Computed values

Compound & Symmetry & Theory & F ion's valence in the Hubbard-I limit & Energy to bring an electron from the filled bands into the f shell, in the Hubbard-I limit [eV] \\
\hline
TmMg7Pd8Sn8 & F-43m & the Hubbard-I limit (on PBEsol, with multiplets scaled to measurement) & 3 & 1.6 \\
CaTm$_5$MgS$_8$ & #71 & the Hubbard-I limit (on PBEsol, with multiplets scaled to measurement) & 3 & 0.7 \\
Sm$_2$Au$_9$Al$_3$ & #15 & the Hubbard-I limit (on PBEsol, with multiplets scaled to measurement) & 3 & 0.9 \\